Benchmark for C20H8N2S4 (P21/c)

Volume. Calculations give 11.51 Å³/atom with rVV10, 11.44 Å³/atom with r2SCAN+rVV10, 12 Å³/atom with HSE06+D3 and 11.52 Å³/atom with r2SCAN+D3(BJ). Experiment gives 11.75 Å³/atom (173 K, diffraction).